Computed values

Q: What does DFT (r2SCAN) give for PtCu<sub>5</sub>Zn<sub>6</sub> in Cmmm, no. 65?
A: The spectral position of the reflectivity minimum is 480 nm and the reflectance at the local minimum of the reflection spectrum is 43 %.

Q: What does DFT (r2SCAN) give for CaLa<sub>2</sub>In in P4/mmm, no. 123?
A: The magnitude of the La quadrupole coupling constant is 61.2 MHz, the highest pure quadrupole resonance frequency of lanthanum is 13.1 MHz, the electric field gradient V<sub>zz</sub> at In is -1.39 ×10²¹ V/m², the asymmetry parameter of the electric field gradient at In is 0.00, the magnitude of the In quadrupole coupling constant is 26.0 MHz and the highest pure quadrupole resonance frequency of indium is 4.33 MHz.

Q: What does DFT (r2SCAN) give for Ti<sub>6</sub>PtC<sub>4</sub> in Cmcm, no. 63?
A: The first-neighbor distance r(Ti–C) is 2.07 Å and the first-neighbor distance r(Ti–Pt) is 2.50 Å.

Task: estimate the DFT (r2SCAN) result for ordered Cd<sub>0.5</sub>Zn<sub>0.5</sub>S<sub>2</sub>C<sub>2</sub>N<sub>2</sub> in I-4, no. 82.
Answer: rate of change of the band gap with pressure -128 meV/GPa, computed derivative of the band gap with respect to ln V 0.72 eV, computed direct band gap deformation potential ∂E<sub>g</sub>,dir/∂ln V 1.29 eV and bulk modulus −V(∂P/∂V) 5.6 GPa

Q: What does DFT (r2SCAN) give for Mn<sub>3</sub>P in Cmcm, no. 63?
A: The elastic constant C<sub>11</sub> is 209 GPa, the elastic constant C<sub>12</sub> is 28.6 GPa, the elastic constant C<sub>13</sub> is 83.1 GPa, the elastic constant C<sub>22</sub> is 224 GPa, the elastic constant C<sub>23</sub> is 30.6 GPa and the elastic constant C<sub>33</sub> is 209 GPa.

Q: What does r²SCAN+rVV10 give for La8Si3Te4S in R-3m (remark: metallic, and in good metals electrons carry most of the heat)?
A: The bulk modulus divided by modulus of rigidity is 1.74, the longitudinal wave velocity is 4.35 km s⁻¹, the transverse sound velocity is 2.48 km s⁻¹, the mean sound velocity v<sub>m</sub> is 2.76 km s⁻¹, the T<sub>D</sub> is 260 K and the κ<sub>ph</sub>,min is 0.52 W/(m·K).

Experimentally, NaMgF3 (Pnma) has a refractive index of 1.364 (at 589 nm, 298 K, mean refractive index in sodium light) and a size of the birefringence of 0.003 (neighborite, at 589 nm).
Task: estimate the r²SCAN shifted to the HSE06 gap result for NaMgF3 in Pnma.
Answer: n(0) 1.36, ε<sub>∞</sub> 1.84, refractive index at 589 nm 1.36, optical birefringence (λ → ∞) 0.001, double refraction for 589 nm light 0.001 and Abbe value 120

Task: estimate the r²SCAN+rVV10 result for NaPb2LaSe4 in P2/m.
Answer: computed band gap 1.69 eV